Computed values

DFT-PBE gives In8P5As3 in Pm, no. 6 a ΔE_f of -0.22 eV/atom.
MACE-MPA-0 (machine-learned potential) gives LiNbO3-type zinc metagermanate in R3c, no. 161 a ΔE_f of -1.63 eV/atom.
DFT-r2SCAN predicts that Li4MoFe3P4 in Amm2, no. 38 (remark: doubtful: it includes the strain energy of another functional's geometry) has a ΔE_f of -0.57 eV/atom.
DFT-PBEsol gives ScTaB2 in Pmn21 (-0.75% biaxial strain in the (010) plane) a density of states N(E) averaged over approximately E_F ± 0.2 eV of 0.506 states/eV per atom, a strain-induced change in total energy of 2.074 meV/atom and an average in-plane normal stress (+ tensile, − compressive) of -3.668 GPa.
In the lab, unstrained SiC (3-layer polytype, F-43m) shows a highest zone-centre phonon of 795 cm⁻¹ (Raman). MACE-MPA-0 (machine-learned potential) predicts that 4H-carborundum in P63mc, no. 186 (uniaxial strain ∥ [1-100]: +0.8%) (remark: without LO-TO splitting) has a highest optical phonon frequency at Γ of 876 cm⁻¹.
DFT-r2SCAN gives MgO in Fm-3m (-2.4% uniaxial strain along [111]) a strain-induced change in total energy of 6.426 meV/atom and a σ (uniaxial, tension positive) of -8.769 GPa.
PET-OMat-S (machine-learned potential) predicts that Pt2GeSi in P21, no. 4 has an average volume per atom of 16.0 Å³ per atom.
DFT-r2SCAN gives W7Ta in P-4m2, no. 115 (remark: doubtful) a density of states N(E) averaged over approximately E_F ± 0.2 eV of 0.425 states/eV per atom.